Computed values

Compound; Symmetry; Case; Method; Result; experiment
Al2BN3; P63mc; -; PBEsol; "a-axis length 2.948 Å; c 14.36 Å; ρ 3.284 g/cm³; ⟨dNN⟩ 1.720 Å"; -
CsRbSiBrI₅; Imm2; -; PET-OMAD-S (machine-learned potential); average volume per atom 38 Å^3/atom; -
K₂TeCl₃Br₃; R3m; -; LDA; computed direct band gap 2.339 eV; -
vacancy-ordered double perovskite potassium hexabromostannate(IV); Fm-3m; biaxial ε∥ = -1.5%, (110) plane; PBE; "strain energy Es 0.986 meV per atom; mean in-plane stress σ∥ (positive = tensile) -0.303 GPa"; -
Hf₄Zr₃N₇; R-3m; uniaxial strain ∥ [0001]: +1%; PBEsol; average volume per atom 12 Å^3/atom; -
D023 HfAl3; I4/mmm; -; PBE; DOS within ~0.2 eV of EF 0.280 states/eV per atom; -
TiWCN; P3; at a pressure of 2.5 GPa; PET-OMat-S (machine-learned potential); average volume per atom 11 Å^3/atom; -
Sc4Ga3BN8; Pm; -; PBE; orientationally averaged effective hole mass (harmonic average) 1.268 mₑ; -
rock salt magnesium monosulfide; Fm-3m; -; PBEsol; average volume per atom 17 Å^3/atom; volume = 17.61 Å³/atom (diffraction)
titanium monosilicide; Cmmm; uniaxial strain ∥ [001]: -0.8%; LDA; lowest optical phonon frequency at Γ (imaginary shown as negative) 148.7 cm⁻¹; -
Co₅Rh; Pmm2; -; MACE-MPA-0 (machine-learned potential); "G_VRH 96.73 GPa; modulus of elasticity (Hill average) 251.0 GPa"; -
CoPtNi₃Al₃; Pm; under +2.25% shear between [001] and [010]; PBEsol; "⟨dNN⟩ 2.428 Å; minimum distance from Pt to its nearest neighbors 2.548 Å; maximum distance from Pt to its first-shell neighbors 2.769 Å"; -